formula  symmetry  theory  volume [Å³/atom]  lab value
antifluorite Li2S  Fm-3m  LAK  15.4  volume 15.62 Å³/atom (diffraction)
Ba6Al4(B6O13)(B6O14)(BO3)2  P-1  HSEsol  12.3  volume 12.44 Å³/atom (290 K, diffraction)
alpha-MgH2  P42/mnm  revTPSS  9.9  volume 10.27 Å³/atom (diffraction)
willemite (zinc orthosilicate)  -  rev-vdW-DF2  12.7  volume 12.52 Å³/atom (diffraction)
KBiSe2  R-3m  GGA-PBE  31.3  volume 30.22 Å³/atom (298 K, diffraction)
fluorite-type lutetium dihydride  -  rVV10  10.7  volume 10.62 Å³/atom (diffraction)
hexagonal phosphoric anhydride  -  BEEF-vdW  15.4  volume 14.48 Å³/atom (diffraction)
S₃TaTl  Pnma  BEEF-vdW  24.9  volume 22.97 Å³/atom (diffraction)
CaZn2N2  P-3m1  r2SCAN+D4  12.1  -
V5Ge3  I4/mcm  rVV10  14.1  V5Ge3 (P63/mcm): volume 14.23 Å³/atom (diffraction)
hcp elemental erbium  -  r2SCAN+rVV10  30.5  volume 30.50 Å³/atom (43 K, diffraction)
C15 ZrV2  Fd-3m  HSE06+D3  16.4  volume 17.15 Å³/atom (diffraction)
O₆RbScSe₂  P6₃mc  vdW-DF3-opt2  16.3  volume 16.57 Å³/atom (298 K, diffraction)
rock-salt ytterbium monoarsenide  -  vdW-DF3-opt2  23.8  volume 23.12 Å³/atom (diffraction)
CrF3  R-3c  GGA-PBE  12.6  -
C15 Fe₂Zr  -  DFT-LDA  13.1  volume 14.83 Å³/atom (diffraction)